DFT results

Calculations on Bi3CsSe5 (Pnma, no. 62) with MS2 yield a volume of 32.9 Å³/atom. In the lab, it shows a volume of 32.86 Å³/atom (293 K, diffraction).
Calculations on cotunnite (PbCl2) (Pnma) with PBEsol yield a volume of 25.6 Å³/atom. When it is measured, the volume is 25.91 Å³/atom (diffraction).
With PBE, we obtain for CaO a volume of 14.1 Å³/atom. Measurements on it find a volume of 13.91 Å³/atom (diffraction).
Calculations on Rb3Nb2AsSe11 (Cc) with AM05 yield a volume of 30.6 Å³/atom. In experiments on Rb3Nb2AsSe11 (Cc), the volume is 29.12 Å³/atom (diffraction).
Calculations on A15 V3Sn (Pm-3n) with PBE0 yield a volume of 16.5 Å³/atom. As measured, it has a volume of 15.44 Å³/atom (diffraction).
With r2SCAN+U, we obtain for spinel Fe2MnO4 (Fd-3m, no. 227) a volume of 11.1 Å³/atom. When it is measured, the volume is 10.96 Å³/atom (diffraction).
With AM05, we obtain for AlScO3 perovskite (Pnma, no. 62) a volume of 9.3 Å³/atom. Measurements on it find a volume of 9.30 Å³/atom (283 K, diffraction).
Calculations on CoTa2O6 (P42/mnm) with PBE+U yield a volume of 11.8 Å³/atom. When it is measured, the volume is 11.43 Å³/atom (diffraction).
Calculations on B6P (R-3m, no. 166) with LAK yield a volume of 8.8 Å³/atom.
Calculations on alpha-Cs3Sb2Cl9 (P321) with vdW-DF-cx yield a volume of 32.7 Å³/atom. In experiments on it, the volume is 33.68 Å³/atom (diffraction).
With vdW-DF3-opt2, we obtain for MoPt (Pmma) a volume of 15.1 Å³/atom.
With rVV10, we obtain for L12 PtFe3 a volume of 13.2 Å³/atom. Measurements on PtFe3 (Pm-3m) find a volume of 14.49 Å³/atom (diffraction).
Calculations on zinc blende MgS with revPBE+D3 yield a volume of 22.0 Å³/atom. Experimentally, MgS (Fm-3m) has a volume of 17.61 Å³/atom (diffraction).
Calculations on 1T-ZrS2 with revPBE (remark: it relaxed far from the starting structure) yield a volume of 33.6 Å³/atom.
Calculations on empressite (AgTe) with HSE06+D3 yield a volume of 24.2 Å³/atom. When it is measured, the volume is 25.74 Å³/atom (diffraction).
With PET-OMat (a learned potential that was trained on PBE), at its own relaxed structure and not DFT's, we obtain for cotunnite-type PbBr2 (remark: in space group Cmce) a volume of 41.9 Å³/atom. As measured, it has a volume of 30.34 Å³/atom (diffraction).
With AFQMC, we obtain for CsCl-type CsI (structure from r2SCAN with the rVV10 vdW correction) (remark: in a supercell of 4 atoms, carried to the infinite crystal by the RPA) a volume of 46.1 Å³/atom. Experiment gives CsI (Pm-3m) a volume of 47.62 Å³/atom (diffraction).
Calculations on Ag2KPS4 (I-42m, no. 121) with BEEF-vdW yield a volume of 24.0 Å³/atom. In the lab, Ag2KPS4 (I-42m) shows a volume of 22.56 Å³/atom (diffraction).
With PBE0, we obtain for Pb2Nb2O15Se4 (C2/c, no. 15) a volume of 16.0 Å³/atom. When Pb2Nb2O15Se4 (C2/c) is measured, the volume is 15.45 Å³/atom (293 K, diffraction).
With PBE, we obtain for Rh2Lu Laves phase a volume of 17.4 Å³/atom. Experimentally, Rh2Lu (Fd-3m) has a volume of 16.58 Å³/atom (diffraction).
With HSE06+D3, we obtain for GaZrPd2 (Fm-3m, no. 225) a volume of 15.7 Å³/atom.
Calculations on alpha-CaB4O7 with r2SCAN0 yield a volume of 9.8 Å³/atom.
With PBEsol, we obtain for B27-TiB a volume of 10.4 Å³/atom. In experiments on TiB (Pnma), the volume is 10.67 Å³/atom (diffraction).
With r2SCAN+D4, we obtain for BiCsGeS4 (P21/c, no. 14) a volume of 28.8 Å³/atom. Measurements on it find a volume of 28.72 Å³/atom (153 K, diffraction).